trigonal InGaAlAs3 (P3m1) was studied in HSE06, where its calculated energy gap equals 1.04 eV.

LaAlO3 (P3m1) was studied in HSE06, where its calculated energy gap equals 3.63 eV. Measurements on LaAlO3 (amorphous) find a band gap of 5.6 eV.

rhombohedral MgTi4O8 (R-3m) ((0001) biaxial strain, ε = -0.8%) was studied in r²SCAN, where its calculated energy gap equals 0.00 eV.

cubic In4Bi3Sb (P-43m) was studied in LDA, where its calculated energy gap equals 0.00 eV.

trigonal SnSSe (P3m1) ((0001) biaxial strain, ε = +1.2%) was studied in rev-vdW-DF2, where its calculated energy gap equals 0.43 eV. In experiments on SnSSe (alloy, P-3m1), the band gap is 1.59 eV (nanostructure, diffuse reflectance).

Within PBEsol, orthorhombic Ni2Ge ((001) biaxial strain, ε = -1.5%) is found to have a calculated energy gap of 0.00 eV.

trigonal Mg3CdZn2O6 (P3m1) ((0001) biaxial strain, ε = +2%) was studied in HSE06@PBE, where its calculated energy gap equals 2.17 eV.

Within GW (G0W0 from PBE), CdZnSSe (P3m1) (-2.4% uniaxial strain along [0001]) is found to have a calculated energy gap of 1.67 eV. Experimentally, Cd0.5Zn0.5S0.5Se0.5 (wurtzite, P63mc) has a band gap of 2.45 eV (film, 300 K, optical transmission).

Within LDA, a free-standing 2D crystal of Ge2NCl is found to have a calculated energy gap of 0.65 eV.

Co (Fm-3m) (spins alternating (001) planes) was studied in PBEsol, where its calculated energy gap equals 0.00 eV. When Co (A1, Fm-3m) is measured, the band gap is 0 eV (metallic, no gap).

cubic InF3 (Pm-3m) was studied in PBE0, where its calculated energy gap equals 6.84 eV. Experiment gives InF3 (R-3c) a band gap of 8.2 eV.

orthorhombic TiNbO4 (Pmn21) (biaxially strained by +2.4% in the (100) plane, cell otherwise fixed) was studied in PBEsol, where its calculated energy gap equals 0.00 eV.